## V2F9 [P21/c]
r2SCAN+rVV10 results
volume: 12.6 Å³ per atom

## Ga₄O₅F₂ [C2/m, No. 12]
r2SCAN+rVV10 results
volume: 10.6 Å³ per atom

## CdNiSi2O6 [C2/c]
r2SCAN+U results
volume: 11.0 Å³ per atom

## Zr7Ni8Sn4Sb4 [I-4m2]
r2SCAN+rVV10 results
volume: 19.4 Å³ per atom

## Mg₄InPTe₄ [Cmc2₁, No. 36]
HSE06 hybrid DFT results
volume: 32.0 Å³ per atom

## Zr₆Ni₇Sn₆ [C222, No. 21]
r2SCAN meta-GGA results
volume: 18.3 Å³ per atom

## KZr3N4 [R-3m]
r2SCAN meta-GGA results
volume: 13.7 Å³ per atom

## Ru₃In₂Sb₅ [I4/mmm, No. 139]
r2SCAN+rVV10 results
volume: 20.6 Å³ per atom

## KScSe₂ [R-3m, No. 166]
r2SCAN meta-GGA results
volume: 26.1 Å³ per atom

## Ba₂Pd₃PtTl₂In₂ [C2, No. 5]
r2SCAN meta-GGA results
volume: 25.4 Å³ per atom

## B₂O₃ [I-43d, No. 220]
r2SCAN meta-GGA results
volume: 19.0 Å³ per atom
measured: B2O3 (P3121): volume 9.05 Å³/atom (diffraction)

## PaSbO₄ [Pna2₁, No. 33]
r2SCAN meta-GGA results
volume: 16.6 Å³ per atom

## Zr₆Pb₃C₄ [P-6m2, No. 187]
r2SCAN meta-GGA results
volume: 17.9 Å³ per atom

## Mg2SeS [Pmmn]
SCAN results
volume: 22.6 Å³ per atom

## Zr₂CuBi₃ [P-4m2, No. 115]
r2SCAN meta-GGA results
volume: 23.9 Å³ per atom

## Pb₅Zr₁₂N₈ [P-6m2, No. 187]
r2SCAN meta-GGA results
volume: 16.6 Å³ per atom

## Ca₂BeN₂ [I4/mmm, No. 139]
r2SCAN meta-GGA results
volume: 14.4 Å³ per atom

## Ba₂NiNbO₆ [R-3m, No. 166]
r2SCAN+U results
volume: 13.7 Å³ per atom

## NiTiW₃O₁₂ [R-3, No. 148]
HSE06 hybrid DFT results
volume: 17.7 Å³ per atom

## CoCu₇Al₆ [R-3m, No. 166]
r2SCAN meta-GGA results
volume: 12.4 Å³ per atom

## SrHg₃Ti₄O₁₂ [Im-3, No. 204]
r2SCAN meta-GGA results
volume: 11.5 Å³ per atom

## PdTi₁₁O₂₄ [C222, No. 21]
HSE06 hybrid DFT results
volume: 11.3 Å³ per atom

## BaPbZr₂S₆ [P2₁/m, No. 11]
r2SCAN+rVV10 results
volume: 24.1 Å³ per atom

## CaNdAlO₄ [I4mm, No. 107]
HSE06 hybrid DFT results
volume: 11.7 Å³ per atom